When pyrite-type ruthenium diselenide is calculated with revPBE+D3, the formation energy per atom is -0.51 eV/atom. In experiments on it, the formation enthalpy is -170.55 kJ/mol.

When chalcopyrite zinc germanium phosphide is calculated with revTPSS, the C33 is 124 GPa, the C44 is 63.4 GPa and the C66 is 62.4 GPa.

We ran PBE+D3 on indium antimonide-I and found that its C33 is 58.7 GPa, its C44 is 26.6 GPa and its C66 is 26.6 GPa. Experimentally, InSb (F-43m) has a C44 of 30.2 GPa (ZnS type, single crystal, adiabatic).

When MoPt2-type VPt2 (Immm) is calculated with optB86b-vdW, the volume per atom is 14.4 Å^3/atom. When VPt2 (Immm) is measured, the volume is 14.39 Å³/atom (diffraction).